Calculated properties

V₂Ti₄HfN₇ in #160, -2.25% biaxial strain in the (0001) plane, other dimensions held by DFT-PBEsol → mean density of states in a window of roughly ±0.4 eV centred on EF 0.461 states/eV per atom, energy difference ΔE with respect to the unstrained lattice 21.85 meV atom⁻¹, direction-averaged in-plane stress σip (positive for tension) -17.40 GPa
gallium mononitride by DFT-PBE → min. optical phonon freq. at Γ (imag. as negative) 137.5 cm^-1, ε∞ (isotropic average) 5.984; vs experimental value: electronic permittivity = 5.4 (wurtzite)
GaCu₂ScO₄ in #164, at 6 GPa by GW (G0W0@PBE) → theoretical direct band gap 3.122 eV
manganese metatitanate-I by DFT-PBEsol (remark: not the ground state) → me* 1.82 m₀
AlInSb₂ in #160, -3% uniaxial strain along [0001] by DFT-PBE → lattice parameter along the a axis 4.577 Å, cell parameter along the c axis 21.61 Å, ρ_calc 4.896 g/cm3, mean nearest-neighbor separation 2.718 Å, distance from indium to the closest atom in its first coordination shell 2.814 Å, longest In–neighbour distance in the first coordination sphere 2.828 Å
SnAgAu₂ in #187 by DFT-PBEsol → volume 21.2 Å³/atom
GaCr₃ in #223 by DFT-PBEsol → mean density of states in a window of roughly ±0.2 eV centred on EF 0.665 states/eV per atom
BST 50/50 in #107 by mBJ (remark: doubtful) → mh* (harmonic average over directions) 1.468 m₀
ZrHf₄Se₁₀ in #164 by SevenNet-l3i5+D3(BJ) (machine-learned potential) → volume 24.5 Å³/atom
CeAg₂As₂ in #164, -1.5% biaxial strain in the (10-10) plane, other dimensions held by DFT-PBE → energy difference ΔE with respect to the unstrained lattice 6.060 meV atom⁻¹, direction-averaged in-plane stress σip (positive for tension) -2.811 GPa
Zr₂SrBaO₆ in #225 by optB88-vdW → volume 14.8 Å³/atom
orthorhombic gadolinium scandium oxide, +1% biaxial strain in the (001) plane by LAK → net magnetic moment μ 1.40 Bohr magnetons per atom
Ge₅Si₃ in #25, +1.5% uniaxial strain along [100] by HSE06@PBE → theoretical direct band gap 0.976 eV
InYLiP₂ in #47 by LAK (remark: doubtful: it includes the strain energy of another functional's geometry) → formation energy -0.63 eV/atom
lead metastannate in #155 by HSE06@PBE → theoretical VBM–CBM gap 2.55 eV; vs experimental value: PbSnO3 (Fd-3m): band gap = 2.8 eV (powder, UV-vis diffuse reflectance)
sodium tetraiodoindate in #156 by PBE+D3(BJ) → theoretical VBM–CBM gap 0.00 eV
TaNbN in P3m1, +1% uniaxial strain along [0001] by DFT-PBEsol → mean density of states in a window of roughly ±0.2 eV centred on EF 0.386 states/eV per atom, mean carrier speed at the Fermi energy 6.372 10⁵ m/s, energy difference ΔE with respect to the unstrained lattice 1.175 meV atom⁻¹, uniaxial stress σ (positive in tension) 3.138 GPa
Pb₂Si₂CGe₃ in #6 by SevenNet-0 (machine-learned potential) → min. optical phonon freq. at Γ (imag. as negative) 35.97 cm^-1
columbium by rev-vdW-DF2 → mean density of states in a window of roughly ±0.2 eV centred on EF 1.582 states/eV per atom, mean carrier speed at the Fermi energy 5.491 10⁵ m/s
CuCo in #166 by EAM (force field) → Hill shear modulus 61.05 GPa, Young's modulus (Voigt–Reuss–Hill average) 159.9 GPa, elastic stiffness c11 253.1 GPa, elastic stiffness c12 102.7 GPa, elastic stiffness c13 74.07 GPa, elastic stiffness c33 256.5 GPa
Hg₅MgSe₃Te₃ in #156 by PET-OMat-S (machine-learned potential) → min. optical phonon freq. at Γ (imag. as negative) 15.00 cm^-1
Al₃B₅As₈ in #6 by rev-vdW-DF2 → mean density of states in a window of roughly ±0.4 eV centred on EF 0.200 states/eV per atom
FeCo in #38, -1.5% uniaxial strain along [001] by DFT-PBE → volume 11.3 Å³/atom; vs experimental value: unstrained FeCo (Pm-3m): volume = 11.66 Å³/atom (diffraction)
Cd₂Mg₅O₇ in #139, +1.5% biaxial strain in the (001) plane by DFT-PBE → mh* (harmonic average over directions) 0.721 m₀, energy difference ΔE with respect to the unstrained lattice 3.333 meV atom⁻¹, direction-averaged in-plane stress σip (positive for tension) 3.284 GPa